Computed values

Ti6Ru7Sb3 [P3m1] was studied in r²SCAN, where its formation energy per atom equals -0.70 eV atom⁻¹.
RbGaO2 [I-42d] was studied in r²SCAN, where its formation energy per atom equals -2.01 eV atom⁻¹.
Within r²SCAN, Cd2ZnTeO6 [P21/c] is found to have a formation energy per atom of -1.35 eV atom⁻¹.
SrOsSi3 [I4mm] was studied in r²SCAN, where its formation energy per atom equals -0.38 eV atom⁻¹.
Within r²SCAN+rVV10, K4WGeP4 [I222] is found to have a formation energy per atom of -0.46 eV atom⁻¹.
Within r²SCAN, PbHgF6 [R-3] is found to have a formation energy per atom of -1.90 eV atom⁻¹.
Within r²SCAN, elpasolite Rb2NaGaF6 is found to have a formation energy per atom of -3.09 eV atom⁻¹.
LiAl2SbSe2 [I-4m2] was studied in r²SCAN+rVV10, where its formation energy per atom equals -0.84 eV atom⁻¹.
Within r²SCAN, NiGeSe [P21/c] is found to have a formation energy per atom of -0.33 eV atom⁻¹.
Within r²SCAN, CaF2-type cobalt disilicide is found to have a formation energy per atom of -0.40 eV atom⁻¹. As measured, it has a formation enthalpy of -98.7 kJ/mol, or -0.341 eV/atom (powder, 298 K, Knudsen effusion mass spectrometry).
Pd2GaAl2 [P-3m1] was studied in GGA-PBE, where its formation energy per atom equals -0.67 eV atom⁻¹.
Within r²SCAN+rVV10, K3SrB5O10 [P-1] is found to have a formation energy per atom of -2.66 eV atom⁻¹.
RbPb2Cl5 [I4/mcm] was studied in r²SCAN+rVV10, where its formation energy per atom equals -1.69 eV atom⁻¹.
Within r²SCAN+rVV10, Rb3BiO4 [Pmn21] is found to have a formation energy per atom of -1.38 eV atom⁻¹.
Within r²SCAN, NbB2 (niobium diboride) [I41/amd] is found to have a formation energy per atom of -0.74 eV atom⁻¹. Measurements on NbB2 (P6/mmm) find a formation enthalpy of -251 kJ/mol (298 K).
Sr2CaWO6 [I4/m] was studied in HSE, where its formation energy per atom equals -2.82 eV atom⁻¹.
MgBe2Cl6 [P21/c] was studied in r²SCAN+rVV10, where its formation energy per atom equals -1.85 eV atom⁻¹.
Within r²SCAN, AgAuBe2 [P21] is found to have a formation energy per atom of 0.02 eV atom⁻¹.
Within r²SCAN+rVV10, Li3Pd2Br7 [P-1] (spin polarisation off) is found to have a formation energy per atom of -0.97 eV atom⁻¹.
Gd3Co7Ni2B6 [Cmmm] was studied in r²SCAN, where its formation energy per atom equals -0.39 eV atom⁻¹.
HfTiPd4Pt2 [I4/mmm] was studied in r²SCAN, where its formation energy per atom equals -0.87 eV atom⁻¹.
Within r²SCAN, V3BC2 [P-3m1] is found to have a formation energy per atom of -0.60 eV atom⁻¹.
Na2AuIn [F-43m] was studied in r²SCAN, where its formation energy per atom equals -0.29 eV atom⁻¹.
Within r²SCAN, KAlS2 [I4/mcm] is found to have a formation energy per atom of -1.48 eV atom⁻¹.
Cd2P2Se6 [R-3] was studied in HSE06+D3, where its formation energy per atom equals -0.40 eV atom⁻¹.
Within r²SCAN+rVV10, Hg4BrF [I4mm] is found to have a formation energy per atom of -0.38 eV atom⁻¹.
KNaAl2H8 [R-3m] was studied in r²SCAN+rVV10, where its formation energy per atom equals -0.24 eV atom⁻¹.
delafossite silver aluminum oxide [R-3m] was studied in HSE, where its formation energy per atom equals -2.03 eV atom⁻¹.
Within r²SCAN+rVV10, Tl3TaSe4 (thallium tantalum selenide) [I-43m] is found to have a formation energy per atom of -0.68 eV atom⁻¹.
Y2Zn2In [P4/mbm] was studied in GGA-PBE, where its formation energy per atom equals -0.45 eV atom⁻¹.
LaGaF6 [R-3] (spin polarisation off) was studied in r²SCAN+U, where its formation energy per atom equals -3.68 eV atom⁻¹.
RbTlIn3Br5 [P1] was studied in r²SCAN+rVV10, where its formation energy per atom equals -1.01 eV atom⁻¹.